Calculated properties

calcium magnesium sulfide CaMg2S3 (#164), neutral vacancy on the calcium sublattice, 24 atoms/cell / DFT (LDA) (remark: doubtful: the moment doesn't fit the electron count, so bands are partly filled on this k-mesh) / calculated widest gap near the Fermi level 2.788 eV / calculated gap between filled and empty levels 0.000 eV
intermetallic Y2RuNi (#123) / DFT-HSE06 (remark: doubtful: it includes the strain energy of another functional's geometry) / formation energy -0.46 eV per atom
gadolinium vanadium manganese oxide GdV4Mn3O12 (#204), neutral gadolinium-on-manganese antisite defect, 40 atoms/cell / DFT-PBEsol / mean outward shift of the defect site's first shell of neighbours 0.213 Å / largest shift of a host atom 0.219 Å
TaPt2S3Se3 (#156) / optB88-vdW / density of states within about 0.4 eV of the Fermi level 0.255 states/eV per atom
intermetallic Mg5LaAg4 (#123), neutral vacancy on the silver sublattice (site 1 of 2), pure-element reservoirs, 40-atom supercell / r2SCAN+D3(BJ)-ATM / formation energy 0.87 eV
Y2Ag2Ga3 (C2/m) / DFT-r2SCAN / bulk modulus 85 GPa
Mo (molybdenum) / SG4 / volume 15.4 Å³ per atom [lab value: volume 15.58 Å³/atom (diffraction)]
CoAu2Zn5 (I4/mmm) / PET-OMat-S (machine-learned potential) / shear modulus (Hill average) 31.84 GPa / Young's modulus (Hill average) 87.16 GPa / elastic constant C11 149.7 GPa / elastic constant C12 88.67 GPa / elastic constant C13 100.4 GPa / elastic constant C33 121.5 GPa